Simulation summary

| compound | symmetry | case | experiment | method | calculated band gap [eV] |
|---|---|---|---|---|---|
| Ti2CuB2 | Cmmm, orthorhombic | - | - | SOGGA | 0.00 |
| gamma-Si3N4 | Fd-3m | +1.6% uniaxial strain along [001] | unstrained Si3N4 (c (cubic), Fd-3m): band gap = 4.8 eV | DFT (LDA) | 3.22 |
| Ag4TeSe | P4mm | - | - | optB88-vdW | 0.92 |
| Hf3InN4 | Pm-3m, cubic | - | - | r2SCAN+SOC | 0.00 |
| Pt2B | Pnnm, orthorhombic | - | - | hybrid DFT (HSE06) | 0.00 |
| GeSi7 | Pmm2 | - | - | M06-2X | 2.93 |
| Ni2CuAl4 | I4/mmm, tetragonal | on the lattice of Ni2CuZn4 | - | DFT (LDA) | 0.00 |
| Ti2Ta | Cmcm, orthorhombic | - | - | r2SCAN+SOC | 0.00 |
| Ca2Zr2PbGeO10 | P1, triclinic | - | - | DD-RSH-CAM | 5.03 |
| ordered As2Se1.5Te1.5 | Cm, monoclinic | -3% biaxial strain in the (100) plane, other dimensions held | unstrained As2Se1.5Te1.5 (alloy, amorphous): optical gap = 0.94 eV (optical absorption edge) | GW (G₀W₀@r2SCAN) | 0.50 |
| BiSb3S4Te2 | Cm, monoclinic | +1% uniaxial strain along [010] | - | HISS | 1.06 |
| ordered In0.8Al0.2N | I-4m2, tetragonal | - | - | LC-ωPBE | 6.07 |
| AgGaGeSe4 | I-4, tetragonal | on the lattice of AgGaSiSe4 | unstrained Ag0.5Ga0.5Ge0.5Se2 (alloy, I-42d): band gap = 1.86 eV | DFT (r2SCAN) | 1.68 |
| RuPdP | P4/nmm, tetragonal | - | - | PBEsol+DMFT | 0.00 |
| TiGe3O8 | C222, orthorhombic | - | - | hybrid DFT (HSE06) | 4.81 |
| ZnGa2HfN4 | I-42m, tetragonal | - | - | hybrid DFT (HSE06) | 3.41 |
| ordered AlP0.4Sb0.6 | I-4m2, tetragonal | - | - | mBJ | 1.35 |
| CuCd2InSe4 | Cm, monoclinic | +2% biaxial strain in the (010) plane | unstrained CuCd2InSe4 (alloy, F-43m): band gap = 1.05 eV | DFT (PBEsol) | 0.00 |
| HfTeHBr | R3m, rhombohedral | - | - | HSE06+D3(BJ) | 2.06 |
| Cu3Ni3Sn2 | Fmmm, orthorhombic | -3% biaxial strain in the (100) plane | - | DFT (r2SCAN) | 0.00 |
| VCrB2 | Amm2, orthorhombic | at 2.5 GPa | - | hybrid DFT (HSE06) | 0.00 |
| SrPdAg | P-6m2, hexagonal | - | - | hybrid DFT (HSE06) | 0.00 |
| ceria (CeO2) | Fm-3m, cubic | - | band gap = 3.2 eV (bulk) | SOGGA | 1.99 |
| PbNb2GaSb2 | P-4m2, tetragonal | - | - | hybrid DFT (HSE06) | 0.00 |
| MgAgI3 | R-3, rhombohedral | - | - | mTASK | 4.33 |
| Ag2B2SeTe3 | C2, monoclinic | - | - | r2SCAN0 | 2.60 |
| ScZrTaO6 | P4_2nm, tetragonal | +2.4% biaxial strain in the (001) plane, other dimensions held | - | hybrid DFT (HSE06) | 4.81 |
| VZr2Se6 | P-31m, trigonal | - | - | DFT (r2SCAN) | 0.00 |
| MgCd3S3Se | P3m1, trigonal | -1.2% biaxial strain in the (0001) plane | - | hybrid DFT (HSE06) | 1.99 |
| V2MoO8 | Cmm2, orthorhombic | +1% biaxial strain in the (001) plane | - | DFT (LDA) | 0.32 |
| SrVF6 | R-3m | - | - | hybrid DFT (HSE06) | 3.26 |
| Cu2MgGeS2Te2 | Fmm2, orthorhombic | - | - | evGW0@r2SCAN | 0.93 |